trigonal Bi2Pb2Se5 (#164); rev-vdW-DF2; calculated band gap: 0.35 eV
cubic TiPbO3; DFT-HSE06; calculated band gap: 2.73 eV
trigonal ZnCdSSe (#156), at 6 GPa; PBE+D3(BJ); calculated band gap: 0.75 eV; vs observed: Cd0.5Zn0.5S0.5Se0.5 (wurtzite, P63mc): band gap = 2.43 eV (film, 300 K, optical transmission)
orthorhombic MoTi3Si8 (#21); SCAN; calculated band gap: 0.00 eV
HfSnS4 (P-3m1); DFT (LDA); calculated band gap: 0.87 eV
HfTiS2Se2, sheet, +1.5% uniaxial strain along a shortest lattice vector; PW91; calculated band gap: 0.22 eV
Be3P2 (Ia-3); DFT-r2SCAN; calculated band gap: 1.22 eV
triclinic Zr2Br3Cl5 (#1), -1% biaxial strain in the (001) plane; DFT-HSE06; calculated band gap: 4.22 eV